When trigonal Cr2TiK6F18 (space group P321) is calculated with PBE+U, the a-axis length is 10.14 Å and the lattice constant c is 5.845 Å.
When Cr4SiSb2 (space group I4/mcm) is calculated with PBE, the a-axis length is 9.692 Å and the lattice constant c is 4.666 Å.
We ran LDA on orthorhombic NiFe3B2 (space group Fmm2) and found that its a-axis length is 4.092 Å, its lattice parameter b is 6.929 Å, its lattice constant c is 7.033 Å, its theoretical density is 8.255 g/cm^3, its mean NN distance is 2.088 Å and its distance from iron to the closest atom in its first coordination shell is 2.097 Å.
When hexagonal LiNaO (space group P6_3/mmc) is calculated with LDA, the a-axis length is 3.251 Å, the lattice constant c is 6.475 Å, the theoretical density is 2.573 g/cm^3 and the mean NN distance is 2.078 Å.
When GeSiN2 (space group R3m) (+1% biaxial strain in the (0001) plane) is calculated with PBE+D3(BJ), the a-axis length is 2.974 Å, the lattice constant c is 21.01 Å, the theoretical density is 3.984 g/cm^3, the mean NN distance is 1.827 Å, the distance from germanium to the closest atom in its first coordination shell is 2.021 Å and the first-shell Ge bond distance (max.) is 2.021 Å.
When monoclinic Al2Ga2N3As (space group Cm) (-1.5% uniaxial strain along [001]) is calculated with PBE, the a-axis length is 12.47 Å, the lattice parameter b is 3.400 Å, the lattice constant c is 5.805 Å, the theoretical density is 4.697 g/cm^3, the mean NN distance is 2.012 Å and the distance from arsenic to the closest atom in its first coordination shell is 2.283 Å.
We ran PBE on tetragonal ScMgRbN2 (space group P-4m2) and found that its a-axis length is 3.952 Å, its lattice constant c is 6.576 Å, its theoretical density is 2.954 g/cm^3 and its mean NN distance is 2.345 Å.
When clausthalite (lead selenide) is calculated with PBEsol, the a-axis length is 6.099 Å, the theoretical density is 8.379 g/cm^3, the mean NN distance is 3.049 Å, the distance from selenium to the closest atom in its first coordination shell is 3.049 Å and the first-shell Se bond distance (max.) is 3.049 Å. When PbSe (Fm-3m) is measured, a = 6.124 Å and the density is 8.2 g/cm³ (clausthalite).
When monoclinic ordered Ge0.5Si2.5N4 (space group Pm) (-2.4% biaxial strain in the (010) plane) is calculated with LDA, the a-axis length is 7.456 Å, the lattice parameter b is 2.960 Å, the lattice constant c is 7.479 Å, the theoretical density is 3.769 g/cm^3, the mean NN distance is 1.710 Å and the distance from nitrogen to the closest atom in its first coordination shell is 1.691 Å.
We ran PBE on orthorhombic AlCuAsBr (space group I2_12_12_1) (+1.6% biaxial strain in the (001) plane) and found that its a-axis length is 6.002 Å, its lattice parameter b is 6.206 Å, its theoretical density is 3.883 g/cm^3, its mean NN distance is 2.402 Å, its distance from aluminum to the closest atom in its first coordination shell is 2.425 Å and its first-shell Al bond distance (max.) is 2.530 Å.
We ran PBE on orthorhombic Bi2ZnBa2 (space group Ibam) (-1.5% biaxial strain in the (010) plane) and found that its a-axis length is 7.270 Å, its lattice parameter b is 14.62 Å, its lattice constant c is 7.087 Å, its theoretical density is 6.682 g/cm^3, its mean NN distance is 3.083 Å and its distance from zinc to the closest atom in its first coordination shell is 2.878 Å. Experimentally, Bi2ZnBa2 (Ibam) has a = 7.28, b = 14.325, c = 7.089 Å (200 K, diffraction, on the paper's own axes).
When trigonal ordered CuIn0.5Ga0.5O2 (space group P-3m1) (-1.2% uniaxial strain along [1-100]) is calculated with PBEsol, the a-axis length is 3.113 Å, the lattice constant c is 11.57 Å, the theoretical density is 6.373 g/cm^3, the mean NN distance is 1.896 Å, the distance from oxygen to the closest atom in its first coordination shell is 1.833 Å and the first-shell O bond distance (max.) is 2.052 Å.
We ran LDA on rhombohedral ordered MnZr0.5Ti0.5O3 (space group R3) (+0.75% biaxial strain in the (0001) plane) and found that its a-axis length is 5.219 Å, its lattice constant c is 13.82 Å, its theoretical density is 5.272 g/cm^3, its mean NN distance is 1.978 Å, its distance from titanium to the closest atom in its first coordination shell is 1.898 Å and its first-shell Ti bond distance (max.) is 2.071 Å.
We ran PBEsol on monoclinic ordered Cd0.5Zn0.5S (space group Pm) (+0.75% biaxial strain in the (001) plane) and found that its a-axis length is 6.911 Å, its lattice parameter b is 3.969 Å, its lattice constant c is 13.10 Å, its theoretical density is 4.541 g/cm^3, its mean NN distance is 2.385 Å and its distance from cadmium to the closest atom in its first coordination shell is 2.475 Å.
We ran PBE on a two-dimensional structure of germanium monosulfide and found that its a-axis length is 3.652 Å, its lattice parameter b is 4.500 Å, its mean NN distance is 2.422 Å and its geometric thickness (center to center of the outermost atoms) is 2.551 Å.
When Cs2LiInI6 (space group P4/mmm) is calculated with PBEsol, the a-axis length is 5.893 Å, the lattice constant c is 11.80 Å, the theoretical density is 4.655 g/cm^3 and the mean NN distance is 3.097 Å.